First-principles data

crystal & space group & case & method & result & experiment \\
\hline
BeCd$_3$TeSe$_3$ & R3m & - & r2SCAN meta-GGA & computed lowest direct band-gap energy E$_{dir}$ 1.436 eV & - \\
Na$_2$SO$_3$ & P2$_1$/c & on the lattice of Ag2SO3 & r2SCAN meta-GGA & computed lowest direct band-gap energy E$_{dir}$ 5.566 eV & - \\
LaBi$_2$O$_4$Cl & P4/mmm & - & HISS & computed lowest direct band-gap energy E$_{dir}$ 3.231 eV; reciprocal of the direction-averaged inverse hole effective mass 0.894 m0; median optical excitation energy 8.051 eV & LaBi2O4Cl (P21/c): band gap = 2.79 eV (powder, optical absorption edge) \\
KInBr$_3$ & R3 & - & r2SCAN0 & computed lowest direct band-gap energy E$_{dir}$ 3.686 eV & - \\
BaGe$_3$O$_4$ & P$\bar{6}$2c & +1.6% biaxial strain in the (10-10) plane & B3LYP & computed lowest direct band-gap energy E$_{dir}$ 3.732 eV & - \\
ZnSnCl$_6$ & R$\bar{3}$ & +3% biaxial strain in the (0001) plane, other dimensions held & DSH & computed lowest direct band-gap energy E$_{dir}$ 4.014 eV & - \\
MgZnCo4S8 & F-43m & -1% biaxial strain in the (111) plane & HSE06 hybrid DFT & computed lowest direct band-gap energy E$_{dir}$ 2.493 eV; E(ε) − E(0) 2.451 meV/atom; ⟨σ$_∥$⟩ (tension positive) -2.315 GPa & - \\
cubic BaTiO$_3$ & Pm$\bar{3}$m & -0.8% biaxial strain in the (001) plane & DFT (PBEsol) & computed lowest direct band-gap energy E$_{dir}$ 1.882 eV & unstrained BaTiO3 (Pm-3m): band gap = 3.41 eV (thermal gap from high-temperature equilibrium conductivity (above 600 C), conductivity minimum vs PO2) \\